A two-dimensional (2D) nanosheet of TiMo$_{3}$S$_{6}$Se$_{2}$ (Cm, no. 8) (1L nanosheet) was studied in PBE+D3(BJ), where its average nearest-neighbour interatomic distance equals 2.422 Å, its thickness excluding van der Waals radii equals 3.270 Å, its a-axis length equals 6.469 Å and its unit-cell edge length b equals 11.20 Å.

Within DFT (PBE), a neutral Zn vacancy (14-fold site) in Ta4Zn5 (I4/mmm) (27-atom cell) is found to have a mean density of states in a window of roughly ±0.4 eV centred on E$_{F}$ of 0.555 states/eV per atom.

Within r2SCAN meta-GGA, a germanium substitutional on silicon (next to 4 Co) in Co$_{3}$NiSi$_{8}$ (Pmmm, no. 47) (site fraction 1/16) is found to have a mean density of states in a window of roughly ±0.4 eV centred on E$_{F}$ of 0.243 states/eV per atom.

Within optB88-vdW, a neutral germanium antisite on the gallium site in ordered LiGaSi$_{0.5}$Ge$_{0.5}$ (P$\bar{4}$m2, no. 115) (relative to the pure elements, supercell of 24 atoms) (remark: doubtful: it includes the strain energy of another functional's geometry) is found to have a defect formation enthalpy ΔH$_{f}$ of 0.99 eV.

CoCu (P4/mmm, no. 123) was studied in DFT (PBE), where its ρ equals 8.853 g cm⁻³, its average nearest-neighbour interatomic distance equals 2.463 Å, its mean bond length at the Cu site for 12-fold coordination equals 2.536 Å and its mean bond length at the Co site for 12-fold coordination equals 2.536 Å.

Within DFT (PBEsol), EuZn3 (Fm-3m) is found to have an a-axis length of 6.624 Å, a ρ of 7.956 g cm⁻³, an average nearest-neighbour interatomic distance of 2.868 Å and a minimum atomic pair distance r$_{min}$ of 2.868 Å.

A two-dimensional (2D) nanosheet of BP (P6$_{3}$/mmc, no. 194) (2-layer-thick film) was studied in rSCAN, where its ionization potential equals 5.43 eV.

trigonal Te was studied in DFT (PBE), where its cell parameter along the c axis equals 5.953 Å and its ρ equals 6.148 g cm⁻³. Experimentally, it has a = 4.45, c = 5.9 Å (hexagonal) and a density of 6.23 g/cm³ (A8, X-ray).

Within DFT (PBE), a two-dimensional (2D) nanosheet of NbW$_{3}$S$_{5}$Se$_{3}$ (Cm, no. 8) (1L nanosheet) is found to have a theoretical E$_{g}$ of 0.00 eV.

Within WC, a (110)-oriented surface of ordered Hf$_{0.5}$Ti$_{0.5}$NiSn (Pmn2$_{1}$, no. 31) (t$_{film}$ = 11.5 Å) is found to have an ionization potential of 3.88 eV.

A fluorine substitutional on oxygen (4-fold site) in M'-YTaO$_{4}$ (site fraction 1/16) was studied in HSE06@PBE, where its theoretical widest DOS gap near the Fermi level E$_{F}$ equals 4.769 eV, its theoretical E$_{LUMO}$ − E$_{HOMO}$ equals 1.028 eV, its total magnetic moment per cell equals 1 μ_B and its largest local spin magnetic moment μ$_{spin}$ equals 0.528 μ_B. In the lab, undoped YTaO4 (P2/c) shows a band gap of 5.1 eV (powder, absorption edge and luminescence excitation).

Within SevenNet-l3i5+D3(BJ) (machine-learned potential), a two-dimensional (2D) nanosheet of ordered MoS$_{1.5}$Se$_{0.5}$ (Pm, no. 6) (2-layer-thick film) is found to have a cleaving energy of 0.55 J m-2.

Within SCAN, V$_{2}$AlC MAX phase is found to have a mean density of states in a window of roughly ±0.4 eV centred on E$_{F}$ of 0.525 states/eV per atom.

Within DFT (PBEsol), ordered MgCd$_{0.5}$Zn$_{0.5}$TeO (Pm, no. 6) is found to have a formation energy from the elements of -1.17 eV per atom.

ordered InTe$_{0.5}$Se$_{0.25}$S$_{0.25}$ (Pm, no. 6) was studied in PBE+D3(BJ), where its cell volume per atom equals 31.6 Å³ per atom.

Within r2SCAN meta-GGA, a (0001)-oriented surface of omega-Ti (t$_{film}$ = 9.3 Å) is found to have a mean density of states in a window of roughly ±0.2 eV centred on E$_{F}$ of 0.955 states/eV per atom.

Within DFT (PBEsol), Sc2In2AlGaN6 (Cm) is found to have a formation energy from the elements of -0.91 eV per atom.

A two-dimensional (2D) nanosheet of 2H-CdI$_{2}$ (1L nanosheet) was studied in DFT (PBE), where its conduction band minimum below the vacuum level equals 3.84 eV.

MnCrFe$_{8}$B$_{4}$Si$_{2}$ (I4/m, no. 87) was studied in PET-OMat-S (machine-learned potential), where its G$_{VRH}$ equals 116.4 GPa, its Young's modulus (Voigt–Reuss–Hill average) equals 290.5 GPa, its highest zone-center phonon frequency of the computed cell equals 591.8 cm-1, its mixing energy relative to MnFe$_{4}$B$_{2}$Si and CrFe$_{4}$B$_{2}$Si in the I4/mcm structure equals 0.834 meV per atom, its Poisson's ratio (Voigt–Reuss–Hill average) equals 0.248 and its polycrystalline longitudinal sound velocity equals 7.075 km/s.

WCr$_{2}$P$_{3}$ (P$\bar{6}$m2, no. 187) was studied in DFT (PBEsol), where its theoretical E$_{g}$ equals 0.00 eV.

Within DFT-LDA, an antimony substitutional on molybdenum in ordered W$_{0.5}$Mo$_{0.5}$S$_{2}$ (P$\bar{6}$m2, no. 187) ((0001)-oriented, in-plane biaxial strain of -3%, 1 of 4 sites doped) (remark: doubtful) is found to have a total magnetic moment per cell of 0.276 μ_B and a largest local spin magnetic moment μ$_{spin}$ of 0.053 μ_B.

A neutral gallium antisite on the indium site in ordered In$_{0.5}$Ga$_{0.5}$S (P6$_{3}$mc, no. 186) (+1.5% biaxial strain in the (0001) plane, 32-atom supercell) was studied in HSE03, where its theoretical widest DOS gap near the Fermi level E$_{F}$ equals 1.438 eV and its theoretical E$_{LUMO}$ − E$_{HOMO}$ equals 1.438 eV.

Within r²SCAN+D3(BJ), a neutral tellurium vacancy defect in ordered MoSSe$_{0.5}$Te$_{0.5}$ (P3m1, no. 156) (relative to the pure elements, supercell of 24 atoms) is found to have a defect formation enthalpy ΔH$_{f}$ of 1.88 eV.

Within DFT-LDA, AgAuHgSiTe$_{4}$ (I$\bar{4}$, no. 82) is found to have a compression modulus of 58 GPa.

ZnSe (P4/nmm, no. 129) was studied in HSE06 hybrid DFT, where its theoretical E$_{g}$ equals 2.64 eV. In the lab, ZnSe (cubic, F-43m) shows a band gap of 2.67 eV (300 K).

ordered Mo$_{0.5}$W$_{0.5}$O$_{3}$ (P4mm, no. 99) was studied in DFT-LDA (remark: doubtful: the gap is so narrow that the bands may be crossed or inverted), where its theoretical E$_{g}$ equals 0.03 eV.

CoCu$_{2}$S$_{4}$ (Imma, no. 74) was studied in r2SCAN meta-GGA, where its theoretical E$_{g}$ equals 0.00 eV.

Within DFT (PBEsol), the (010) surface of Ge2N2O (Cmc21) (11.7 Å film) is found to have a conduction band minimum below the vacuum level of 4.89 eV.

Within DFT-LDA, an antimony substitutional on silicon in alpha-quartz SiO$_{2}$ (P3$_{2}$21, no. 154) (site fraction 1/9) is found to have a total magnetic moment per cell of 1 μ_B and a largest local spin magnetic moment μ$_{spin}$ of 0.222 μ_B.

Within DFT (PBEsol), rock-salt SrO (Fm-3m) is found to have a cell volume per atom of 16.9 Å³ per atom. Experiment gives it a volume of 17.19 Å³/atom (298 K, diffraction).

A neutral scandium vacancy defect in Sc$_{2}$Te$_{3}$ (R$\bar{3}$m, no. 166) (35-site supercell) was studied in PBE+D3(BJ) (remark: doubtful: the moment doesn't fit the electron count, so bands are partly filled on this k-mesh), where its total magnetic moment per cell equals 0.694 μ_B and its largest local spin magnetic moment μ$_{spin}$ equals 0.089 μ_B.

Within r2SCAN meta-GGA, CdP$_{2}$ (I4$_{1}$22, no. 98) is found to have a cell volume per atom of 22.4 Å³ per atom. When CdP2 (Pna21) is measured, the volume is 23.07 Å³/atom (diffraction).